Compound, Space group, System, experimental value, Method, Remark, Result
Cd3Zn2Se3STe, Cm, -1% uniaxial strain along [010], -, DFT-r2SCAN, -, cell volume per atom 26.5 Å³/atom
RbLiF2, "Cmcm, orthorhombic", -, -, DFT-r2SCAN, -, ΔHf -3.01 eV/atom
InGa2AlP4, "C2/m, monoclinic", -, -, DFT (LDA), -, density of states N(E) averaged over approximately EF ± 0.2 eV 0.332 states/eV per atom
RhPS, "P2_13, cubic", -, -, RS-DDH, -, calculated band-gap energy 1.90 eV
TiNbC2, Pmm2, -, -, MACE-MPA-0 (machine-learned potential), -, lowest zone-centre optic mode frequency (negative when imaginary) 77.60 1/cm
Al4PAs2Sb, "R3m, rhombohedral", -, -, DFT-PBEsol, -, "elastic stiffness constant C13 36.78 GPa; elastic stiffness constant C33 136.4 GPa; elastic stiffness constant C44 32.35 GPa; Voigt-Reuss-Hill Poisson ratio ν_VRH 0.271; hardness (Vickers, empirical estimate) 5.629 GPa; polycrystalline longitudinal elastic wave velocity vl 5.742 km s⁻¹"
FePdPt2, "P4/mmm, tetragonal", +0.75% [110] uniaxial strain, -, DFT (LDA), -, density of states N(E) averaged over approximately EF ± 0.2 eV 1.210 states/eV per atom; highest spin moment of any atom 3.077 μ_B
Co8SiGe, "P4/m, tetragonal", -, -, PET-OMat-S (machine-learned potential), -, isotropic shear modulus μ (Hill approximation) 79.48 GPa; Young's modulus (Voigt–Reuss–Hill average) 206.8 GPa; maximum zone-centre vibrational frequency of the computational cell 301.0 1/cm; energy relative to the composition-weighted average of Co4Si and Co4Ge in their I4/m forms 0.618 meV/atom; Voigt-Reuss-Hill Poisson ratio ν_VRH 0.301; polycrystalline longitudinal elastic wave velocity vl 5.667 km s⁻¹
Sc2RuNi, "P4/mmm, tetragonal", pressurized to 5 GPa, -, vdW-DF3-opt2, -, cell volume per atom 15.2 Å³/atom
Zn2SnSiAs4, "I-42m, tetragonal", ε_biax = -0.8% in the (001) plane, -, PET-OMAD-S (machine-learned potential), -, ΔE vs. the undeformed cell 0.800 meV/atom; mean in-plane stress (negative in compression) -0.717 GPa
Pb2NiN2, "Fmmm, orthorhombic", -, -, optB88-vdW, -, net magnetization 0.00 μB per atom
TiVNi, "I4mm, tetragonal", -, -, DFT-PBEsol, -, Debye temperature from elastic constants 372.1 K
Bi3InS6, "R3m, rhombohedral", -, -, r2SCAN+D3(BJ), -, cell parameter a 3.957 angstrom; unit-cell parameter c 55.61 angstrom; density ρ 6.170 g/cm^3; avg. NN distance rNN 2.716 angstrom; shortest bond length from Bi to its first coordination sphere 2.705 angstrom; distance from Bi to its farthest first-shell neighbor 2.968 angstrom
Ga4P2AsSb, P-4m2, -, -, MGGAC, -, electron effective mass 0.23 mₑ
CuAu-ordered InGaP2, "P-4m2, tetragonal", "+1% uniaxial deformation along [001], cell otherwise fixed", InGaP2 (phase not stated): band gap = 1.83 eV (p-type layer in tandem cell), GLLB-SC, -, calculated band-gap energy 1.68 eV
HfTa2Ti3N6, P-6m2, -, -, DFT-PBEsol, doubtful, "ρc (phonon-limited, 300 K) 26.04 μΩ·cm"
YC6, "R-3m, rhombohedral", at the lattice parameters of CaC6, -, DFT-r2SCAN, -, avg. NN distance rNN 1.616 angstrom; average of the 12 shortest interatomic distances from the Y site 2.656 angstrom
BaSb2O6, "P4/mmm, tetragonal", ε_biax = +1% in the (001) plane, -, DFT-r2SCAN, -, density of states N(E) averaged over approximately EF ± 0.2 eV 0.205 states/eV per atom; ΔE vs. the undeformed cell 2.980 meV/atom; mean in-plane stress (negative in compression) 3.345 GPa
CsO, "Cmce, orthorhombic", +2.25% [010] uniaxial strain, -, DFT (LDA), -, "ΔE vs. the undeformed cell 1.165 meV/atom; σ (uniaxial, tension positive) 0.771 GPa"
CaIrGaAl, "R3m, rhombohedral", -, -, DFT-PBEsol, -, direction-averaged resistivity scaling figure of merit (ρ0λ) 17.65 10⁻¹⁶ Ω m²; in-plane ρ0 × λ (⊥ c) 12.35 10⁻¹⁶ Ω m²; ρλ product along [001] 124.6 10⁻¹⁶ Ω m²; Voigt-Reuss-Hill Poisson ratio ν_VRH 0.280; polycrystalline longitudinal elastic wave velocity vl 4.358 km s⁻¹; vt (polycrystal) 2.408 km s⁻¹
B2 CoGa, Pm-3m, -, volume = 11.92 Å³/atom (diffraction), DFT-PBEsol, -, cell volume per atom 11.5 Å³/atom
Ca2AgY, "P4mm, tetragonal", at the lattice parameters of Ca2MgY, -, TPSS, -, density of states N(E) averaged over approximately EF ± 0.2 eV 1.161 states/eV per atom; mean Fermi speed 2.470 10⁵ m/s
Hg2SeTe, "I-42d, tetragonal", -, -, DFT-PBEsol, -, cell volume per atom 31.7 Å³/atom
CdZn4Te5, "R3m, rhombohedral", -, -, SevenNet-l3i5 (machine-learned potential), -, lowest zone-centre optic mode frequency (negative when imaginary) 25.09 1/cm